[r²SCAN+SOC] PdSe2 (palladium diselenide) in Pnnm, orthorhombic: volume = 21 Å³/atom [experiment: PdSe2 (Pbca): volume = 21.20 Å³/atom (diffraction)]
[DFT (r2SCAN)] WAu4 intermetallic in I4/m, tetragonal, uniaxial strain ε = +1% along [100]: volume = 17 Å³/atom